Benchmark for Hg(HF)2(AsF6)2 (P-1)

Volume: calculated: r²SCAN+rVV10 12.51 Å³/atom | measured: 13.33 Å³/atom (150 K, diffraction)